First-principles data

| Formula | Space group | Case | experiment | Method | Result |
|---|---|---|---|---|---|
| In2GaAlSe6 | P-6m2 | - | - | r2SCAN | formation energy per atom -0.61 eV per atom |
| GeSi4C5 | R3m | - | - | LDA | lattice parameter a 3.097 angstrom; unit cell dimension c 37.94 angstrom; density 3.874 g cm⁻³; average nearest-neighbor distance 1.883 angstrom |
| HfMnSi | Pnma | - | - | PBEsol | magnetic moment per atom 0.48 Bohr magnetons per atom |
| Hf2Nb3CN4 | Immm | - | - | PW91 | average DOS within approximately ±0.2 eV of the Fermi level 0.398 states/eV per atom |
| germanium carbide (GeC) | - | nanosheet | - | PBEsol | lattice parameter a 3.234 angstrom; average nearest-neighbor distance 1.867 angstrom; distance between the outermost atomic planes 0.000 angstrom; min. Ge–1NN distance 1.867 angstrom; first-shell Ge bond distance (max.) 1.867 angstrom |
| SnPb3Se4 | Pm-3m | - | - | PBEsol | formation energy per atom -0.50 eV per atom |
| orthorhombic perovskite magnesium metagermanate | - | +3% [001] uniaxial strain, lateral dimensions fixed | unstrained MgGeO3 (Pbca): optical gap = 5.68 eV (polycrystal, 295 K, diffuse reflectance) | HSE06@PBE | calculated band-gap energy 4.29 eV |
| GeSi5C6 | P3m1 | - | - | GW (G₀W₀@PBE) | calculated minimum direct energy gap 4.018 eV |